Pb4(BO3)2(SO4) (P21/c, no. 14) by DFT (PBEsol) => lattice parameter a 6.925 angstrom, b lattice parameter 15.941 angstrom, unit-cell parameter c 9.542 angstrom, unit-cell angle β 109.54 °
marshite (cuprous iodide), at the r2SCAN+rVV10 geometry by r2SCAN+rVV10 with independent particles and G0W0's gap, at long wavelengths => optical anisotropy Δn 0.000
InSb2S4Cl (C2/m, no. 12) by DFT (PBE) => atomic volume 26.0 Å^3/atom [experimental value: volume = 24.32 Å³/atom (293 K, diffraction)]
NaSi3BO8 (P-1, no. 2) by vdW-DF3-opt2 => atomic volume 11.4 Å^3/atom [experimental value: volume = 11.33 Å³/atom (diffraction)]
Cs2W3O9(TeO3) (P63, no. 173) by PBE+D3 => static ε_r 22.1
A15 V3Ge by r2SCAN+D3 => magnetic moment 0.13 μ_B/atom
alpha-elemental tin by revPBE+D3 => atomic volume 35.2 Å^3/atom [experimental value: volume = 34.19 Å³/atom (diffraction)]
ThOSe (P4/nmm) by r2SCAN meta-GGA => atomization energy per atom 6.98 eV atom⁻¹
Ca2CuO3 (Immm) by revPBE => ΔE_f -2.02 eV atom⁻¹
rock-salt muriate of potash (Fm-3m, no. 225) by SCAN => C33 51.6 GPa, C44 7.0 GPa, C66 7.0 GPa [experimental value: C44 = 6.27 GPa (single crystal, 298 K, adiabatic)]
NbN (Fm-3m) by OFR2 => isotropic shear modulus 130 GPa, tensile modulus (isotropic) 344 GPa, isotropic transverse contraction ratio 0.325, C11 708 GPa, C12 137 GPa, C13 137 GPa [experimental value: shear modulus = 165 GPa (Voigt average of elastic constants measured by neutron scattering), Young's modulus = 400 GPa (sound velocity), Poisson's ratio = 0.26 (sound velocity), C11 = 608 GPa (295 K, neutron scattering), C12 = 134 GPa (295 K, neutron scattering)]
spinel manganous ferrite (Fd-3m, no. 227) by BLYP => ΔE_f -1.47 eV atom⁻¹ [experimental value: formation enthalpy = -292.8 kcal/mol (spinel, 298 K, galvanic cell EMF)]
iron(II) metasilicate (Pbca, no. 61) by r2SCAN meta-GGA => atomization energy per atom 5.89 eV atom⁻¹
NaCl-type ytterbium(II) telluride by RPBE => zone-center TO phonon frequency 99.8 1/cm [experimental value: zone-centre TO phonon = 98 cm⁻¹ (IR)]
corundum-type Mg4Ta2O9 (P-3c1) by HSE06+D3 => atomic volume 10.5 Å^3/atom [experimental value: volume = 10.82 Å³/atom (diffraction)]
cesium hexaiodostannate(IV) double perovskite, at the r2SCAN+rVV10 geometry by DD-RSH-CAM => computed lowest direct bandgap 1.52 eV
L12 FePt3 by DFT-LDA => lattice parameter a 3.822 angstrom [experimental value: a = 3.866 Å (isoferroplatinum)]
Tl2Te3 (Cc) by DFT (PBEsol) => lattice parameter a 11.781 angstrom, b lattice parameter 6.624 angstrom, unit-cell parameter c 10.128 angstrom, unit-cell angle β 122.37 °
chromium diantimonide (Pnnm, no. 58) by PBE0 => ΔE_f -0.12 eV atom⁻¹
ZrW2O8 (P213) by HSEsol => ΔE_f -2.53 eV atom⁻¹
MgFe2O4 (Imma) by PBE+D3 (remark: D3 may have made this false) => isotropic shear modulus 70.8 GPa, tensile modulus (isotropic) 185 GPa, isotropic transverse contraction ratio 0.309 [experimental value: MgFe2O4 (alloy, Fd-3m): shear modulus = 80.1 GPa (ultrasonics at 300 MPa)]
rhombohedral Bi2Te3 (R-3m), on the r2SCAN+rVV10 structure by G0W0@r2SCAN => computed band gap 0.88 eV [experimental value: band gap = 0.17 eV (rhombohedral tetradymite)]
GdAs (Fm-3m) by PBE+D3 => ΔE_f -1.57 eV atom⁻¹ [experimental value: formation enthalpy = -74.4 kcal/mol (NaCl structure)]
rock-salt ytterbium(II) sulfide (Fm-3m, no. 225) by optB88-vdW => ΔE_f -2.29 eV atom⁻¹ [experimental value: formation enthalpy = -97.9 kcal/mol (298 K)]